Compound; Space group; Case; Functional; Remark; Result; expt.
rhombohedral Cu2NbVO6; R3; uniaxially strained by -3% along [0001]; WC; doubtful; electron effective mass m* 2.62 m_0; -
CaMgMo2N6; P1; +1% biaxial strain in the (010) plane; vdW-DF; -; computed min. direct gap 0.363 eV; -
tetragonal Pb2ZnSnTe4; P4/mmm; -; PET-MAD-S 1.6 (machine-learned potential); -; volume per atom 31.9 Å³/atom; -
monoclinic Au2CuIn4; C2/m; at 1 gigapascals; PBEsol; -; near-Fermi-level density of states (DOS, window half-width ≈ 0.2 eV) 0.365 states/eV per atom; -
hexagonal GePBr; P6_3mc; at 2 gigapascals; rev-vdW-DF2; -; volume per atom 21.8 Å³/atom; -
hexagonal TaMo3Se6Te2; P-6m2; -; r²SCAN+D3(BJ); -; near-Fermi-level density of states (DOS, window half-width ≈ 0.4 eV) 0.261 states/eV per atom; -
trigonal AgCo4Ni3; P3m1; -; LDA; doubtful: it includes the strain energy of another functional's geometry; formation energy per atom 0.16 eV atom⁻¹; -
monoclinic SnS; P2_1/m; -; M06-SX; -; "computed min. direct gap 1.632 eV; reciprocal of the direction-averaged inverse hole effective mass 0.195 m_0"; "SnS (alpha-SnS, orthorhombic Pnma): smallest direct gap = 1.3 eV (single crystal, 300 K, spectroscopic ellipsometry); SnS (orthorhombic, Pnma): hole mass = 0.95 m_e (density-of-states)"
KGaSe2; I-42d; -; PET-OMAD-S (machine-learned potential); -; "elastic stiffness coefficient c11 61.38 GPa; elastic stiffness coefficient c12 22.90 GPa; elastic stiffness coefficient c13 18.58 GPa; elastic stiffness coefficient c33 22.06 GPa; elastic stiffness coefficient c44 12.78 GPa"; -
BaPdGa; P21/c; -; HSE06; -; near-Fermi-level density of states (DOS, window half-width ≈ 0.4 eV) 0.523 states/eV per atom; -
triclinic CuMnO2; P-1; -; r2SCAN; -; volume per atom 11.5 Å³/atom; CuMnO2 (C2/m): volume = 11.38 Å³/atom (diffraction)
tetragonal In2Al3N4P; I-4m2; -; HSE06; -; computed bandgap energy 0.00 eV; -